Computed values

Q: What does PBEsol give for orthorhombic AuSSeY [No. 35]?
A: The cell volume per atom is 21.8 Å³/atom.

Q: What does PBEsol give for rhombohedral strontium silver antimonide (SrAg4Sb2) [No. 166] (+2% uniaxial strain along [11-20])?
A: The cell volume per atom is 22.5 Å³/atom.
In experiments on unstrained SrAg4Sb2 (R-3m), the volume is 23.19 Å³/atom (295 K, diffraction).

Q: What does PBEsol give for rhombohedral tantalum tungsten nitride (TaW2N3) [No. 155]?
A: The cell volume per atom is 10.3 Å³/atom.

Task: estimate the r2SCAN+rVV10 result for trigonal strontium zinc nitride (SrZn2N2) [No. 164].
Answer: cell volume per atom 13.4 Å³/atom

Task: estimate the HSE06 result for CuAl2-type NiTa2 (+3% biaxial strain in the (001) plane).
Answer: cell volume per atom 16.1 Å³/atom
When unstrained NiTa2 (I4/mcm) is measured, the volume is 15.55 Å³/atom (diffraction).

Task: estimate the WC result for BaMg2O3 [Immm].
Answer: cell volume per atom 13.3 Å³/atom

Q: What does r2SCAN+D3(BJ)-ATM give for Ge2SiC [Pmm2] (remark: doubtful: the k-mesh, or the interpolation on it, may be too coarse)?
A: The cell volume per atom is 15.8 Å³/atom.

Task: estimate the AM05 result for cubic Pd-Cu-Sc compound PdCuSc2 [No. 225].
Answer: cell volume per atom 17.0 Å³/atom

Q: What does HSE06 give for monoclinic Ba8OP4S [No. 12]?
A: The cell volume per atom is 34.7 Å³/atom.

Task: estimate the MACE-MPA-0 (machine-learned potential) result for Mg2SeTe [I-42d] (+1.2% biaxial strain in the (001) plane).
Answer: cell volume per atom 30.6 Å³/atom

Q: What does r2SCAN give for orthorhombic Sr-Mg-Cu compound Sr2MgCu [No. 65]?
A: The cell volume per atom is 31.2 Å³/atom.

Task: estimate the rigid-ion Morse (force field) result for tetragonal strontium copper oxide (SrCu2O2) [No. 141] (-0.8% uniaxial strain along [110]) (remark: doubtful: it relaxed to a cell whose proportions differ from the given one's by over 8%).
Answer: cell volume per atom 13.6 Å³/atom

Task: estimate the LDA result for rock-salt ZnTe [Fm-3m].
Answer: cell volume per atom 21.8 Å³/atom
When ZnTe (F-43m) is measured, the volume is 28.08 Å³/atom (diffraction).

Q: What does PBEsol give for triclinic Mo-Ni compound MoNi5 [No. 2]?
A: The cell volume per atom is 11.1 Å³/atom.

Q: What does r2SCAN+D4 give for LaN [I-43m]?
A: The cell volume per atom is 28.2 Å³/atom.
Experimentally, LaN (Fm-3m) has a volume of 18.62 Å³/atom (diffraction).

Task: estimate the PBEsol result for rhombohedral rubidium gold fluoride (Rb2AuF) [No. 166].
Answer: cell volume per atom 29.4 Å³/atom

Task: estimate the optB88-vdW result for monoclinic scandium indium telluride (ScInTe3) [No. 11].
Answer: cell volume per atom 34.6 Å³/atom

Task: estimate the PBEsol result for rhombohedral S4Te3Zn7 [No. 160].
Answer: cell volume per atom 22.8 Å³/atom

Q: What does PBEsol give for GeTe3 [P4/mmm]?
A: The cell volume per atom is 28.9 Å³/atom.

Q: What does optB86b-vdW give for rhombohedral CGe2Pb7 [No. 160]?
A: The cell volume per atom is 33.4 Å³/atom.

Q: What does mBEEF give for trigonal platinum silver boride (Pt2AgB) [No. 164]?
A: The cell volume per atom is 14.2 Å³/atom.

Q: What does r2SCAN+rVV10 give for triclinic I2NiSe6 [No. 2]?
A: The cell volume per atom is 27.7 Å³/atom.

Q: What does PBEsol+D3(BJ) give for KAgCl2 [R-3m] (remark: doubtful: it relaxed to a cell whose proportions differ from the given one's by over 8%)?
A: The cell volume per atom is 32.9 Å³/atom.

Q: What does PBEsol give for rhombohedral barium calcium titanium oxide (BaCaTi2O6) [No. 146]?
A: The cell volume per atom is 12.9 Å³/atom.